Formula; Space group; System; expt.; Theory; Result
La2RhIr3Si4; Ibam; -; -; r2SCAN meta-GGA; formation energy -1.1 eV/atom
Fe12NiN4; Im-3; -; -; a learned potential, which relaxed it where DFT didn't; "volume, as a learned potential alone relaxes it 10.55 Å³ per atom; formation energy, as a learned potential alone relaxes it 0.036 eV per atom; energy above rivals, as a learned potential alone relaxes it 74 meV per atom"
Br3ClCsFTh; Pnma; -; -; r2SCAN+rVV10; calculated least direct gap 4.23 eV
beta-silylpotassium; -; -; volume = 16.26 Å³/atom (diffraction); DFT (PBE); volume 17 Å³/atom
CN3Nb2ScTi; P3m1; -; -; r2SCAN meta-GGA; formation energy -1.6 eV/atom
Al3O2; P-3m1; -; -; r2SCAN meta-GGA; net magnetic moment 0.0 μB/atom
Ag2AsCs; I41/amd; -; -; r2SCAN+rVV10; "density 5.20 g/cm³; energy above competing phases 156 meV/atom; cohesive energy 2.71 eV/atom"
K2TeI6 (potassium hexaiodotellurate(IV)); P42/m; -; -; r2SCAN+rVV10; formation energy -0.8 eV/atom
ZnCoS2; P3m1; -; -; r2SCAN+rVV10; "largest atomic moment 2.27 μB; magnetisation 0.00 T; lead of parallel spins over the best other order -127 meV per magnetic atom"
CdRbSb; P4/nmm; -; -; r2SCAN+rVV10; "density 5.28 g/cm³; energy above competing phases -102 meV/atom; cohesive energy 2.16 eV/atom"
Co5Ge5V6; I-4; -; -; r2SCAN meta-GGA; "density 7.45 g/cm³; energy above competing phases 54 meV/atom; cohesive energy 4.74 eV/atom; states at Fermi level 0.37 per eV per atom"
NpHfC2; Fm-3m; -; -; r2SCAN+rVV10; formation energy 0.2 eV/atom
Mg2S4Si; Pc; -; -; HSE06 hybrid DFT; calculated least direct gap 4.30 eV
CsF6V2; Imma; -; -; r2SCAN+U; volume 16 Å³/atom
Si3B3O9(BO3); P1; -; -; DFT (PBE); "density 1.01 g/cm³; cohesive energy 6.55 eV/atom"
SrLu2O4; Cmcm; -; -; DFT (PBE); net magnetic moment 0.0 μB/atom
N2Ta2U; R-3m; -; -; r2SCAN meta-GGA; net magnetic moment 0.4 μB/atom
4H-BaMnO3; P63/mmc; -; BaMnO3 (P63cm): ordered moment = 1.31 μB (for Mn, at 1.7 K, by neutron diffraction, on a powder); HSE06 hybrid DFT; "largest atomic moment 2.57 μB; magnetisation 0.00 T; lead of parallel spins over the best other order -63 meV per magnetic atom"
Ba2CaO6Po; C2/m; -; -; an optimally tuned hybrid (PBE-based, with a spin-orbit correction); calculated excess of the least direct gap over the band gap, by the optimally tuned hybrid 0.06 eV
N2ScZr; I41/amd; -; -; r2SCAN meta-GGA; "shear modulus 179 GPa; Young's modulus 430 GPa"
KFeCl4 (potassium tetrachloridoferrate(III)); C2; -; KFeCl4 (P21): volume = 29.37 Å³/atom (293 K, diffraction); r2SCAN+U+rVV10; volume 27 Å³/atom
cubic AlF6K2Li; -; -; -; r2SCAN meta-GGA; electronic permittivity by r2SCAN 2.01
inverse spinel cobalt ferrite; Imma; transition: Curie; CoFe2O4 (Fd-3m): Curie temperature = 793 K (bulk); r2SCAN+U linear response, Monte Carlo; Curie temperature by linear response 687 K
B2LaO6Sc; P-31c; -; -; DFT (PBE); net magnetic moment 0.0 μB/atom
Mn2NiO6Tc; P21/c; -; -; r2SCAN+U; volume 10 Å³/atom
BaSrNiPoO6; F-43m; -; -; r2SCAN+U; net magnetic moment 0.0 μB/atom
Rb2MgSbI; P4/nmm; -; -; HSE06 hybrid DFT; calculated least direct gap 1.54 eV
BrFV; R-3m; -; -; r2SCAN+rVV10; "largest atomic moment 2.32 μB; magnetisation 0.00 T; lead of parallel spins over the best other order -28 meV per magnetic atom"
Gd3Ni2; Pnma; -; Gd3Ni2 (C2/m): net moment = 4.2 μB/atom (at 5 K, by magnetisation, on a polycrystal); DFT (PBE); "largest atomic moment 6.97 μB; magnetisation 0.00 T; size of the spin polarisation at Fermi level 0.0 %; lead of parallel spins over the best other order -5 meV per magnetic atom"
Gd; P6/mmm; -; Gd (P63/mmc): volume = 33.10 Å³/atom (diffraction); DFT (PBE); volume 33 Å³/atom
NbO6OsRb2; P63mc; transition: Néel; -; r2SCAN linear response; Curie-Weiss temperature by linear response -382 K
Th2HgP2; P4/nmm; -; -; r2SCAN meta-GGA; "density 9.66 g/cm³; cohesive energy 5.11 eV/atom; states at Fermi level 0.51 per eV per atom"